DFT results

We ran PBEsol on InP grown cation-first on InAs that is strained by −0.65% and found that its magnitude of the barrier-layer strain εb is 2.88 %.
When hexagonal lanthanum bromide (P63/m, hexagonal) is calculated with r2SCAN+rVV10, the atomic volume is 30.9 A^3/atom. As measured, it has a volume of 30.98 Å³/atom (diffraction).
We ran r2SCAN on the (01-13) YMgGeCl surface (P3m1, trigonal) (remark: may be polar) and found that its surface energy γ is 0.52 J/m2.
When Y4Mg4H (P4/mmm) is calculated with r2SCAN, the computed Eg is 0.00 eV.